{"compound": "BaTi₂As₂O", "space_group": "P4/mmm", "method": "r2SCAN", "volume [Å³ per atom]": 20.1}
{"compound": "Bi₂MgMnO₆", "space_group": "P2₁/c", "method": "r²SCAN+U", "volume [Å³ per atom]": 11.7}
{"compound": "cadmium tin phosphide chalcopyrite", "method": "r2SCAN", "volume [Å³ per atom]": 25.5}
{"compound": "MoPt2Si3", "space_group": "Pmc21", "method": "r2SCAN", "volume [Å³ per atom]": 14.7, "experiment": "volume = 14.57 Å³/atom (293 K, diffraction)"}
{"compound": "Sc3NbP2", "space_group": "Pmc21", "method": "r2SCAN", "volume [Å³ per atom]": 17.8}
{"compound": "La₃Au₄Si₄", "space_group": "Immm", "method": "r²SCAN+rVV10", "volume [Å³ per atom]": 21.4}
{"compound": "Bi₄As₂S₃", "space_group": "P-3m1", "method": "r²SCAN+rVV10", "volume [Å³ per atom]": 26.4}
{"compound": "YFe₂Al₁₀", "space_group": "Cmcm", "method": "r2SCAN", "volume [Å³ per atom]": 15.4}
{"compound": "Sr2Cd15Sn2", "space_group": "R-3m", "method": "r2SCAN", "volume [Å³ per atom]": 24.0}
{"compound": "Ta₃Zn₂N", "space_group": "P4₁32", "method": "r2SCAN", "volume [Å³ per atom]": 14.0}
{"compound": "BeZnSn₂As₄", "space_group": "I-4", "method": "r²SCAN+rVV10", "volume [Å³ per atom]": 23.4}
{"compound": "MnNi₄Zn₃", "space_group": "R-3m", "method": "r2SCAN", "volume [Å³ per atom]": 11.8}
{"compound": "tetragonal dichromium boride", "method": "r2SCAN", "volume [Å³ per atom]": 9.2, "experiment": "volume = 9.67 Å³/atom (diffraction)"}
{"compound": "YFe₁₀Si₂", "space_group": "Immm", "method": "r2SCAN", "volume [Å³ per atom]": 12.9}
{"compound": "BaPt₅Ge₂", "space_group": "Immm", "method": "r2SCAN", "volume [Å³ per atom]": 18.4}
{"compound": "cadmium cyanamide (CdCN₂)", "space_group": "R-3m", "method": "HSE06", "volume [Å³ per atom]": 13.3, "experiment": "volume = 13.10 Å³/atom (diffraction)"}